Zr2Co in I4/mcm, #140
functional: PBE0
E_form: -0.1 eV atom⁻¹
experiment: formation enthalpy -79.19 kJ/mol (298 K, direct synthesis calorimetry)